First-principles data

According to PET-OMAD-S (machine-learned potential), ordered Sc0.25Al0.75N [No. 8] (Cm order with 42% unlike pairs) has a volume of 11.3 Å³ per atom.

At the Stillinger-Weber (force field) level, Cd3HgTe4 [Cm] shows a volume of 33.9 Å³ per atom.

According to PET-MAD-S 1.6 (machine-learned potential), PdAuSn8 [No. 21] (at 2 GPa) has a volume of 24.0 Å³ per atom.

At the r2SCAN meta-GGA level, Ag11CuSn4 [No. 42] (-1.5% biaxial strain in the (010) plane) shows a volume of 18.2 Å³ per atom.

According to r2SCAN meta-GGA, GaAl2Sb3 [No. 44] has a volume of 29.3 Å³ per atom.

At the DFT-LDA level, VW2N3 [R32] (R32 order with 67% unlike pairs) shows a volume of 9.3 Å³ per atom.

Experiment gives unstrained SiC (P63mc) a volume of 10.34 Å³/atom (diffraction). According to non-SCC DFTB (tight binding), 2H-SiC [No. 186] (-1% uniaxial strain along [0001]) has a volume of 10.5 Å³ per atom.

At the DFT (PBE) level, Ru2GeSi [P21] (-0.75% uniaxial strain along [010]) shows a volume of 13.9 Å³ per atom.